Simulation summary

SiSe<sub>2</sub> (silicon diselenide) (space group P-3m1)
functional: rVV10
theoretical band gap: 0.3 eV
expt.: SiSe2 (phase not stated): band gap = 2.4 eV

Rb<sub>2</sub>NaGaI<sub>4</sub> (space group P2/m), under 2 GPa pressure
functional: B3LYP
theoretical band gap: 4.2 eV

scheelite-type CaMoO4 (space group I41/a)
functional: QSGW
theoretical band gap: 6.4 eV
expt.: band gap = 4.76 eV (single crystal, optical absorption edge)

CdPb2Se3 (space group P-3m1), on the lattice of MgPb2Se3
functional: HISS+SOC
theoretical band gap: 0.7 eV

VNi (space group P21/m), +1.6% uniaxial strain along [010]
functional: DFT-HSE06
theoretical band gap: 0.0 eV

KNa<sub>2</sub>Ag<sub>3</sub>SbP (space group R3m)
functional: DFT-HSE06
theoretical band gap: 1.0 eV

MgCu2SiTe3Se (space group Cm)
functional: r2SCAN0
theoretical band gap: 2.6 eV

RhIn<sub>2</sub> (space group I4/mcm)
functional: DFT-HSE06
theoretical band gap: 0.0 eV

V<sub>5</sub>Mo<sub>2</sub> (space group R-3m), same cell size and shape as Nb<sub>5</sub>Mo<sub>2</sub>
functional: DFT-HSE06
theoretical band gap: 0.0 eV

ScCu4ZnAl2 (space group P4/mmm), on the lattice of TiCu4ZnAl2
functional: DFT-PBEsol
theoretical band gap: 0.0 eV

3C-aluminum nitride, biaxial ε<sub>∥</sub> = +1.5%, (001) plane
functional: DFT-PBEsol
theoretical band gap: 3.0 eV
expt.: unstrained AlN (zinc blende, F-43m): band gap = 5.34 eV (indirect)

Ga9NAs8 (space group P31m), +0.8% biaxial strain in the (10-10) plane
functional: r2SCAN+rVV10
theoretical band gap: 0.0 eV

CeCuGe (space group P63/mmc), +1.6% biaxial strain in the (0001) plane, other dimensions held
functional: DFT-HSE06
theoretical band gap: 0.0 eV

La2IrAg (space group R3m)
functional: mBEEF
theoretical band gap: 0.0 eV

GaAl<sub>2</sub>P<sub>2</sub>Sb (space group Imm2)
functional: DFT-r2SCAN
theoretical band gap: 1.1 eV

MgCdZnO<sub>3</sub> (space group P-3m1)
functional: PBEsol+U
theoretical band gap: 1.2 eV

wolframite-type scandium niobate, same cell size and shape as InNbO<sub>4</sub>
functional: ωB97X
theoretical band gap: 10.2 eV
expt.: unstrained ScNbO4 (monoclinic wolframite-type, P2/c): band gap = 4.8 eV (powder, UV-vis diffuse reflectance)

ordered Sr<sub>0.5</sub>Ca<sub>0.5</sub>Br<sub>2</sub> (space group Cmmm)
functional: DFT-HSE06
theoretical band gap: 5.5 eV

InSiS<sub>3</sub> (space group C2/m)
functional: SG4
theoretical band gap: 0.9 eV

Cs2PdH3Cl (space group Amm2)
functional: DFT-HSE06
theoretical band gap: 3.6 eV

TiPtPd<sub>2</sub> (space group P4/mmm)
functional: mBEEF
theoretical band gap: 0.0 eV

Si<sub>2</sub>I (space group R-3m)
functional: DFT (LDA)
theoretical band gap: 0.3 eV

SmIr2Ge2 (space group I4/mmm)
functional: DFT-HSE06
theoretical band gap: 0.0 eV

SrCa (space group R-3m)
functional: HSE03
theoretical band gap: 0.0 eV

La<sub>2</sub>ZnNiSb<sub>2</sub> (space group P-6m2)
functional: DFT (LDA)
theoretical band gap: 0.0 eV

K<sub>3</sub>NbO<sub>4</sub> (space group Imm2), same cell size and shape as Tl<sub>3</sub>NbO<sub>4</sub>
functional: r2SCAN0
theoretical band gap: 5.3 eV

TiPdNiGa (space group F-43m), same cell size and shape as TiPdNiAl
functional: r2SCAN+rVV10
theoretical band gap: 0.0 eV

PtLiAgSb (space group F-43m), same cell size and shape as PtPdAgSb
functional: DFT (LDA)
theoretical band gap: 0.0 eV

Si<sub>2</sub>CGe (space group Pmn2<sub>1</sub>), +2.4% uniaxial deformation along [010]
functional: DFT-PBEsol
theoretical band gap: 0.0 eV

GaOCl (space group P21/m)
functional: r2SCAN+D3(BJ)-ATM+SOC
theoretical band gap: 2.9 eV

AlBr2 (space group C2/m), on the lattice of GaBr2
functional: HSE06+D3
theoretical band gap: 3.7 eV

Li<sub>2</sub>TeBr<sub>6</sub> (space group R-3)
functional: optB88-vdW
theoretical band gap: 2.4 eV